Simulation summary

| crystal | symmetry | functional | V/N [Å^3/atom] | lab value |
|---|---|---|---|---|
| sodium cobalt oxide (NaCoO2) | I-42d, no. 122 | r2SCAN+U | 13.3 | - |
| BaAl2Si2 | P-3m1 | r2SCAN | 24.3 | BaAl2Si2 (Pnma): volume = 23.17 Å³/atom (90 K, diffraction) |
| quadruple perovskite V4Cu3AgO12 | - | PBE | 9.8 | volume = 9.64 Å³/atom (300 K, diffraction) |
| CrAt3 | R-3 | r2SCAN+rVV10 | 37.1 | - |
| CONBr | Cmc21, no. 36 | r2SCAN+rVV10 | 17.8 | - |
| Be13Ca | Fm-3c, no. 226 | r2SCAN+rVV10 | 9.6 | - |
| CsKFe2Se4 | C2 | r2SCAN | 31.0 | - |
| strontium cobaltate (SrCoO3) | I4/mmm, no. 139 | r2SCAN+U | 11.3 | SrCoO3 (Pm-3m): volume = 11.23 Å³/atom (diffraction) |
| Nb2Br7Cl | Cc, no. 9 | r2SCAN+D4 | 28.4 | - |
| Na2Rh3PdB4 | C222 | r2SCAN | 14.1 | - |
| NSF | Cm, no. 8 | r2SCAN+D4 | 19.8 | - |
| AuRbTe | P213, no. 198 | r2SCAN+rVV10 | 33.8 | AuRbTe (P63/mmc): volume = 32.81 Å³/atom (diffraction) |